Formula & Symmetry & Theory & Remark & Result & measured \\
\hline
Tl$_2$Hg$_3$Se$_4$ & C2/c, monoclinic & HSE06 & - & theoretical band gap 1.8 eV & optical gap 1.57 eV (at an unstated temperature) \\
(10$\bar{1}$1) BaCa$_2$Cl$_6$ surface & P$\bar{3}$1m, trigonal & band alignment in G0W0 (on r²SCAN's bands) & - & E$_{vac}$ − E$_{VBM}$ (G0W0, lowest-energy surface) 10.02 eV; G0W0 electron affinity of the most stable surface 1.27 eV & - \\
MgZr$_2$O$_5$ & Cmcm, orthorhombic & r²SCAN & - & depth of the hole polaron level 2.30 eV; hole self-trapping energy 0.77 eV; depth of the self-trapped hole level on O 2.30 eV & - \\
(11$\bar{1}$) BiAuW$_2$O$_8$ surface & C2/m, monoclinic & r²SCAN+rVV10 & - & E$_{vac}$ − E$_{VBM}$ (semilocal DFT) 7.52 eV; E$_{vac}$ − E$_{CBM}$ (semilocal DFT) 5.01 eV & - \\
Mn$_5$Co$_3$ & P4/mmm, tetragonal & r²SCAN & - & maximum atomic magnetic moment μ$_{max}$ 3.47 μ_B; magnetic polarization J 1.60 T; magnitude of the spin polarization at the Fermi level 64 % & - \\
Tb(SeO$_3$)Br & Pnma, orthorhombic & DD-RSH-CAM & 4f levels left out & theoretical E$_g$ (DD-RSH-CAM) 7.03 eV & - \\
Cu3InTe4 & P-4m2 & r²SCAN+rVV10 & - & ρ$_{calc}$ 6.25 g/cc; E$_{hull}$ (compound itself excluded from the hull) 34 meV/atom; cohesive energy per atom 3.28 eV per atom; D(E$_F$) 0.45 per eV per atom & - \\
(10$\bar{1}$2) dhcp samarium metal surface & - & r²SCAN & - & r²SCAN adsorption energy of H -1.05 eV; r²SCAN adsorption energy of S -4.16 eV; hydrogen adsorption energy minus sulfur adsorption energy with the r2SCAN meta-GGA functional 3.11 eV & - \\